Simulation summary

We ran PET-MAD-S 1.6 (machine-learned potential) on AgCu2Sn2 (P-6m2, No. 187) and found that its mean atomic volume is 19 A^3/atom.
We ran HSE06 on SrAu2CuGe (Imm2, No. 44) and found that its mean atomic volume is 21 A^3/atom.
When MgRhCuZn (Pmmm, No. 47) is calculated with r2SCAN, the mean atomic volume is 14 A^3/atom.
We ran HSE06 on TiCuIn (P63/mmc) and found that its mean atomic volume is 17 A^3/atom.
We ran r2SCAN on NiAl (Imma, No. 74) (remark: doubtful: it relaxed to a cell whose proportions differ from the given one's by over 8%) and found that its mean atomic volume is 12 A^3/atom. Experiment gives NiAl (Pm-3m) a volume of 11.96 Å³/atom (diffraction).
We ran r2SCAN+D3(BJ) on SnZrSSe3 (P3m1, No. 156) and found that its mean atomic volume is 25 A^3/atom.
When SrCuPF (P4/nmm, No. 129) is calculated with PBEsol, the mean atomic volume is 17 A^3/atom.
When Hf4AlPb (I422) is calculated with r2SCAN+rVV10, the mean atomic volume is 21 A^3/atom.
When K2BaSnI6 (R3, No. 146) is calculated with SCAN0, the mean atomic volume is 48 A^3/atom.
We ran rigid-ion Morse (force field) on SrCu2O2 (I41/amd, No. 141) (+1% strain applied along the [001] axis) (remark: doubtful: it relaxed to a cell whose proportions differ from the given one's by over 8%) and found that its mean atomic volume is 14 A^3/atom.
When Zr7Cr (Cmmm, No. 65) is calculated with SevenNet-0 (machine-learned potential), the mean atomic volume is 22 A^3/atom.
We ran r2SCAN on Sn3SSe2 (C2/m, No. 12) and found that its mean atomic volume is 26 A^3/atom.